DFT results

compound, space group, case, experiment, functional, average volume per atom [Å³ per atom]
CaSr2BaO4, "Cmmm, #65", "(001) biaxial strain, ε = -0.8%", -, DFT-LDA, 16.3
Al2Ag2TeSe3, "C2, #5", -, -, DFT (r2SCAN), 26.1
Al5AsSb4, I-4m2, -, -, DFT (r2SCAN), 28.1
W6AlGa2C3, Cm, -, -, r2SCAN+SOC, 13.0
cubic MgSiO3 perovskite, -, -, MgSiO3 (Pbca): volume 10.39 Å³/atom (diffraction), DFT (PBEsol), 8.6
Zn3HgTeSe3, "Pm, #6", -, -, Stillinger-Weber (force field), 25.4
La2Se3, C2/m, -, -, DFT (PBEsol), 33.6
Al3P2As, "I-4m2, #119", -, -, r2SCAN+D4, 21.0
Sn2Ru, "I4/mcm, #140", "(110) biaxial strain, ε = -1%", unstrained Sn2Ru (I4/mcm): volume 19.37 Å³/atom (diffraction), BEEF-vdW, 20.1
NaK2SbO4, "I-4, #82", -, -, DFT-LDA, 16.7
AlTiHf2, "Fm-3m, #225", -, -, DFT (PBEsol), 18.7
Mo3WNb, "Cmcm, #63", -, -, hybrid DFT (HSE06), 15.9